Calculated properties

cubic SnO2 (space group Fd-3m) | LDA (remark: without LO-TO splitting) | highest Γ-point phonon frequency: 971 cm^-1 [experiment: SnO2 (rutile, P42/mnm): highest zone-centre phonon 779.5 cm⁻¹ (powder, 80 K, Raman spectroscopy)]
δ-AuSn (space group P63/mmc) | GGA-PBE | density ρ: 10.98 g cm⁻³ | mean nearest-neighbour distance: 2.872 Å | unit-cell parameter a: 4.414 Å | cell parameter along the c axis: 5.659 Å | mean bond length between the Au site and its 8 nearest neighbours: 2.893 Å [experiment: density 11.74 g/cm³ (δ, NiAs type), a = 4.32, c = 5.53 Å (NiAs type)]
orthorhombic GdTiO3 (space group Pnma) | PBE+U | unit-cell parameter a: 5.734 Å | b-axis length: 7.753 Å | cell parameter along the c axis: 5.409 Å [experiment: a = 5.701, b = 7.674, c = 5.403 Å (290 K, X-ray diffraction, on the paper's own axes)]
rhombohedral InGaSeTe (space group R3m) | LDA | Hill-averaged shear modulus G_H: 14.46 GPa | Hill-averaged Young's modulus: 37.03 GPa | C11: 70.62 GPa | C12: 20.66 GPa | C13: 14.68 GPa | C33: 32.37 GPa
monoclinic MnGaSe2Cl (space group P2/m) | MS2 (remark: not the ground state) | density of states N(E) averaged over approximately E_F ± 0.2 eV: 0.021 states/eV per atom | spin polarization near E_F: 8.47 % | max. atomic spin moment m_s: 4.506 μB
Mn3Fe9Co4 (space group Pmmm) | MEAM (force field) | V/N: 12 Å³/atom
MnFe2CoB2 (space group Cm), +0.8% biaxial strain in the (001) plane | SevenNet-0 (machine-learned potential) | V/N: 9 Å³/atom
monoclinic In5AlP6 (space group Pm), biaxial ε_∥ = +2%, (001) plane | mBJ | directional harmonic mean hole mass ⟨1/m_h*⟩⁻¹: 0.281 m0
hexagonal Cu2SnPd (space group P-6m2) | PET-OMat-S (machine-learned potential) | C11: 97.41 GPa | C12: 128.1 GPa | C13: 81.72 GPa | C33: 148.1 GPa | C44: 28.41 GPa
orthorhombic CoAuIn2 (space group Cmmm) | PET-OMat-S (machine-learned potential) | formation enthalpy: 0.0 eV/atom
LaGaSe3 (space group Imma) | PET-OMAD-S (machine-learned potential) | lowest ω_opt(Γ) (< 0 if imaginary): -54.06 cm^-1
rhombohedral CuAlC2O6 (space group R-3), biaxial ε_∥ = +0.75%, (0001) plane | GGA-PBEsol (remark: without LO-TO splitting) | highest Γ-point phonon frequency: 1407 cm^-1
tetragonal WS3 (space group P4/nmm) | GGA-PBE | density ρ: 3.520 g cm⁻³ | mean nearest-neighbour distance: 2.226 Å | unit-cell parameter a: 6.352 Å | cell parameter along the c axis: 6.548 Å | avg. 1NN shell distance (S site): 2.285 Å
cubic AlGa3P4 (space group P-43m), biaxial ε_∥ = +1.2%, (001) plane | GGA-PBE (remark: doubtful) | conduction-band effective mass: 0.19 m0
tetragonal PbCdSe2 (space group I4/mcm) | GGA-PBE | formation enthalpy: -0.4 eV/atom
rhombohedral ZnGeN2 (space group R3m), -1% uniaxial strain parallel to [0001] | PET-OMAD-S+D3(BJ) (machine-learned potential) | lowest ω_opt(Γ) (< 0 if imaginary): 118.0 cm^-1
ZnGeO2 (space group C2/m), at 6 GPa | optB88-vdW | V/N: 12 Å³/atom
CsCl-type KCl | r²SCAN | calculated band gap: 5.5 eV [experiment: KCl (phase not stated): band gap 8.7 eV (crystal band edge)]
VS2 (space group R3m) | PBE+D3(BJ) | calculated band gap: 0.0 eV
monoclinic Pd3Ni5 (space group P2/m), sheared by +1.5% between the [100] and [010] axes | MEAM (force field) | E_strain: 0.707 meV atom⁻¹ | shearing stress (τ): 1.196 GPa
orthorhombic InGaAsSb (space group Pmm2) | GGA-PBE | Hill-averaged shear modulus G_H: 26.09 GPa | Hill-averaged Young's modulus: 65.79 GPa | ν_VRH: 0.261 | Vickers hardness predicted by an empirical model: 3.940 GPa | isotropic aggregate V_P: 3.898 km s⁻¹ | transverse elastic wave velocity in the polycrystal: 2.218 km s⁻¹
rhombohedral Ti3V2N5 (space group R-3m), at 15 gigapascals | r²SCAN (remark: doubtful) | density of states N(E) averaged over approximately E_F ± 0.2 eV: 0.457 states/eV per atom
rhombohedral Mg2HfGeO6 (space group R3) | HSE06@PBE | calculated band gap: 5.4 eV
trigonal ZrSe2 (space group P-3m1), in the PtSe2 lattice | LDA (remark: without LO-TO splitting) | highest Γ-point phonon frequency: 267 cm^-1
rhombohedral In4AlP5 (space group R3m), +1% uniaxial strain parallel to [0001] | GFN1-xTB (tight binding) | V/N: 26 Å³/atom
monoclinic CoAu2AgSn4 (space group P2/m) | vdW-DF-C09 | density of states N(E) averaged over approximately E_F ± 0.2 eV: 0.579 states/eV per atom | max. atomic spin moment m_s: 0.013 μB
tetragonal LaRu2Ge2 (space group I4/mmm) | GGA-PBEsol | V/N: 18 Å³/atom
cubic HS (space group Fm-3m) | rev-vdW-DF2 | formation enthalpy: 1.0 eV/atom
SrTi2ZrO6 (space group P4/mmm) | GGA-PBEsol | V/N: 11 Å³/atom
monoclinic ScCu2InO4 (space group C2/m) | PBEsol+U (remark: doubtful) | directional harmonic mean hole mass ⟨1/m_h*⟩⁻¹: 2.990 m0
monoclinic Li3CuF6 (space group P21/c) | GGA-PBE | V/N: 10 Å³/atom
GeSiN2O (space group Cm), +1.5% uniaxial strain along [010] | GGA-PBE | unit-cell parameter a: 5.659 Å | b-axis length: 9.338 Å | cell parameter along the c axis: 5.038 Å | density ρ: 3.611 g cm⁻³ | mean nearest-neighbour distance: 1.734 Å | distance from germanium to the closest atom in its first coordination shell: 1.794 Å